- LiNdP$_4$N$_8$ (space group #62): DFT-r2SCAN (remark: 4f levels left out) energy above hull 0.0 meV/atom, density 4.08 g/cm³
- MgCr$_2$F$_{12}$ (space group #2): r2SCAN+U+rVV10 electron mass (at 14° from [1−11]) 7.1 m_e, electron mass (at 27° from b) 9.2 m_e, electron mass (at 21° from [11−1]) 17 m_e
- SrGdF$_5$ (space group #15): r2SCAN shifted to the HSE06 gap refractive index at long wavelengths 1.51, electronic permittivity 2.29, refractive index at 589 nm 1.52, birefringence at long wavelengths 0.020, birefringence at 589 nm 0.020, Abbe number 120
- Rb3U2NpS6 (space group C2/m): r2SCAN+rVV10 volume 28.4 Å³/atom
- MnCoAs (space group #62): DFT-r2SCAN elastic constant (C44) 74.4 GPa, elastic constant (C55) 67.0 GPa, elastic constant (C66) 63.6 GPa
- CrPSe3 (space group P21/m): r2SCAN+rVV10 hole mass within layers 1.1 m_e, hole density of states mass 2.1 m_e, effective density of valence states at 300 K 7.6e+19 per cm³, distance to the next valence band of its spin 0.24 eV, distance to the valence top of the other spin 0.25 eV
- (NH4)2PO2NH2S (space group P-1): r2SCAN+rVV10 field gradient Vzz (P) 1.48 ×10²¹ V/m², field gradient's asymmetry (P) 0.69, field gradient Vzz (S) 16.2 ×10²¹ V/m², field gradient's asymmetry (S) 0.11, quadrupole coupling size (S) 27.1 MHz, highest NQR line (S) 13.6 MHz
- MnRhAl$_2$ (space group #123): DFT-r2SCAN absorption of a small sphere in water (400 to 700 nm) 17 μm²/μm³, absorption of a small sphere in water (700 to 1350 nm) 4.9 μm²/μm³
- SrNi$_4$As$_2$ (space group #166): DFT-r2SCAN unscreened plasma energy of free electrons 3.81 eV, least unscreened plasma energy over polarisations 1.18 eV, lowest plasmon 15.42 eV, plasmonic quality −ε1/ε2 at 633 nm 0.30, sunlight absorbed by an opaque piece 44 %, daylight through a 10 nm film 38 %
- ZrRuGe (space group Ima2): DFT-r2SCAN mean Bader basin volume (Zr) 13.4 Å³, mean Bader basin volume (Ru) 18.7 Å³, mean Bader basin volume (Ge) 17.3 Å³
- Zr$_5$In$_4$ (space group #193): DFT-r2SCAN energy of formation -0.38 eV/atom
- Ba$_2$SrAu$_6$ (space group #191): DFT-r2SCAN energy of formation -0.80 eV/atom
- Ti3Pd3GeSi2 (space group P-62m): DFT-r2SCAN (remark: metallic, and in good metals electrons carry most of the heat) bulk over shear modulus 2.23, longitudinal sound speed 6.13 km/s, transverse sound speed 3.25 km/s, mean sound speed 3.63 km/s, Debye temperature 437 K, minimum lattice thermal conductivity 1.2 W/(m K)
- CaAu$_4$Zn$_6$ (space group #187): DFT-r2SCAN bulk modulus 98 GPa
- C$_{11}$H$_{12}$ClN$_3$O (space group #2): r2SCAN+rVV10 mean Bader basin volume (C) 9.5 Å³, mean Bader basin volume (H) 5.0 Å³, mean Bader basin volume (O) 19.6 Å³, mean Bader basin volume (N) 13.5 Å³, mean Bader basin volume (Cl) 33.2 Å³
- C$_8$H$_8$Cl$_4$N$_4$Pt (space group #64): r2SCAN+rVV10 mean Bader basin volume (Pt) 13.6 Å³, mean Bader basin volume (C) 9.5 Å³, mean Bader basin volume (N) 14.1 Å³, mean Bader basin volume (H) 5.3 Å³, mean Bader basin volume (Cl) 28.5 Å³
- LaPd$_4$Ga$_2$Al (space group #166): DFT-r2SCAN permittivity at 633 nm (ε1) -9.9, permittivity at 633 nm (ε2) 8.9
- Ba$_3$La$_4$Te$_8$ (space group #12): r2SCAN+rVV10 nearest neighbours (La–Te) 3.21 Å, nearest neighbours (Ba–Te) 3.33 Å
- MgPt$_7$Ge$_2$ (space group #139): DFT-r2SCAN mean Bader basin volume (Mg) 5.0 Å³, mean Bader basin volume (Pt) 19.1 Å³, mean Bader basin volume (Ge) 10.7 Å³
- Ba$_8$Sb$_5$S (space group #82): r2SCAN+rVV10 nearest neighbours (Ba–S) 3.31 Å, nearest neighbours (Ba–Sb) 3.44 Å
- BaV$_2$O$_5$(SeO$_3$) (space group #62): DFT-HSE06 calculated band gap 3.25 eV; vs measured: band gap = 2.13 eV (powder, UV-vis diffuse reflectance)
- Y$_2$WO$_6$ (space group #19): r2SCAN shifted to the HSE06 gap refractive index at long wavelengths 2.07, electronic permittivity 4.27, refractive index at 589 nm 2.11, birefringence at long wavelengths 0.034, birefringence at 589 nm 0.038, Abbe number 31
- Rb$_2$ThPuSe$_4$ (space group #10): r2SCAN+rVV10 net moment 0.00 μB/atom
- La$_6$Si$_2$Te$_3$S (space group #12): r2SCAN+rVV10 elastic constant (C46) -10.4 GPa